Simulation summary

orthorhombic La3O6Zn (Cmc2_1, orthorhombic), Al(Zn) defect, 1 out of 4 by r2SCAN+SOC -> energy of substitution -6.10 eV
orthorhombic GaO (Imm2, orthorhombic) by HSE06 -> computed band gap Eg 2.83 eV
rhombohedral Cl12Sc7 (R-3, rhombohedral), Zr(Sc) defect (6-fold site), 1 out of 14 by r2SCAN -> unit cell dimension a 12.98 Å, cell parameter along the c axis 8.663 Å, doped-site bond distance d_avg, averaged over the 6 nearest neighbours 2.620 Å, relative change in volume per atom -0.453 %
monoclinic N5Sn2Ti3 (C2/m, monoclinic) by PET-OMat-S (machine-learned potential) -> V/N 12.6 A^3/atom
ZrCr6Ge6 (P6/mmm), neutral C interstitial, 39-atom cell by r2SCAN -> largest host-atom relaxation distance 0.488 Å
orthorhombic ordered CdS0.625Se0.125Te0.25 (Pmm2, orthorhombic), Hg(Cd) defect (site 1 of 6), 1 out of 16 by r2SCAN -> energy of substitution 0.98 eV
MgZn5O6 (P-4m2), neutral Mg vacancy, 48-atom cell by r2SCAN -> mean radial displacement of the defect's first coordination shell (positive outward) 0.304 Å, largest host-atom relaxation distance 0.305 Å
ceria (CeO2), (1 1 1)-oriented surface, 9.3 Å thick film by r2SCAN-L -> ionization potential 6.26 eV; vs expt.: CeO2 (Fm-3m): ionisation energy = 7.7 eV (film, (111) face, photoelectron spectroscopy)